Computed values

Compound	Symmetry	Functional	Volume [Å^3/atom]	experimental value
Ca₂Cu₃InGa₄ intermetallic	P-4m2	DFT-r2SCAN	18.6	-
Cu₅AsSe₆	C2/m	DFT-r2SCAN	17.9	-
Cr₂Rh₃Ir₃ intermetallic	P-6m2	DFT-r2SCAN	13.6	-
rutile CoF₂	-	r²SCAN+U	11.7	volume 11.69 Å³/atom (diffraction)
Sr₃Th₃NpN₈ (strontium thorium neptunium nitride)	R-3m	DFT-r2SCAN	18.6	-
PtCuAgIn intermetallic	F-43m	DFT-r2SCAN	16.1	-
BaMo₆Te₆ (barium molybdenum telluride)	P-6	r²SCAN+rVV10	27.3	-
CuSi3P4	Fmm2	DFT-r2SCAN	17.9	-